First-principles data

At the MACE-MPA-0 (machine-learned potential) level, Ag2InGaO4 (space group C2/m) shows a bulk modulus of 112 GPa. At the PBEsol+U level, NiO (space group R-3m) shows a bulk modulus of 226 GPa. As measured, it has a bulk modulus of 203 GPa (powder, synchrotron x-ray diffraction to 8 GPa). According to MACE-MPA-0 (machine-learned potential), CoCuAl2 (space group P4/mmm) has a bulk modulus of 161 GPa. At the PET-OMat-S (machine-learned potential) level, ScGa2N3 (space group P3m1) shows a bulk modulus of 149 GPa.